rhombohedral MgZn₅O₆ (space group #146) | DFT-PBEsol (remark: without LO-TO splitting) | highest phonon wavenumber at q = 0 (without LO–TO splitting): 536 cm^-1
half-Heusler YPdBi, uniaxial [110] strain of +1% | PET-MAD-S 1.6 (machine-learned potential) (remark: without LO-TO splitting) | highest phonon wavenumber at q = 0 (without LO–TO splitting): 157 cm^-1
L12 TiPt3 (space group Pm-3m) | MACE-MPA-0 (machine-learned potential) (remark: without LO-TO splitting) | highest phonon wavenumber at q = 0 (without LO–TO splitting): 182 cm^-1
monoclinic ZnAl₂ZrN₄ (space group #6) | PET-OMat-S (machine-learned potential) (remark: without LO-TO splitting) | highest phonon wavenumber at q = 0 (without LO–TO splitting): 738 cm^-1
orthorhombic TlCuO (space group #67) | DFT-PBE (remark: without LO-TO splitting) | highest phonon wavenumber at q = 0 (without LO–TO splitting): 680 cm^-1
tetragonal CdZnTe₂ (space group #115), (110)-plane biaxial strain: +2.4% | DFT-r2SCAN (remark: without LO-TO splitting) | highest phonon wavenumber at q = 0 (without LO–TO splitting): 165 cm^-1
α-AlH₃ | PET-MAD-S 1.6+D3(BJ) (machine-learned potential) (remark: without LO-TO splitting) | highest phonon wavenumber at q = 0 (without LO–TO splitting): 2090 cm^-1
cubic ZnTe (space group #216), +2.4% biaxial strain parallel to (001), zero out-of-plane strain | PBE+D3(BJ) (remark: without LO-TO splitting) | highest phonon wavenumber at q = 0 (without LO–TO splitting): 187 cm^-1 [experiment: unstrained ZnTe (zinc blende, F-43m): highest zone-centre phonon 177 cm⁻¹ (single crystal, 300 K, off-resonance Raman)]